Computed values

* Bi4V2O11 [P21/c]: hybrid DFT (HSE06) theoretical least direct gap 3.57 eV, theoretical band gap with spin-orbit coupling 3.44 eV, theoretical least direct gap with spin-orbit coupling 3.46 eV
* rhombohedral ordered Hg<sub>0.2</sub>Cd<sub>0.8</sub>Te [No. 160]: hybrid DFT (HSE06) theoretical least direct gap 1.03 eV, theoretical band gap with spin-orbit coupling 0.73 eV, theoretical least direct gap with spin-orbit coupling 0.73 eV; vs expt.: Hg0.2Cd0.8Te (alloy, F-43m): band gap 1.05 eV (300 K, optical transmission)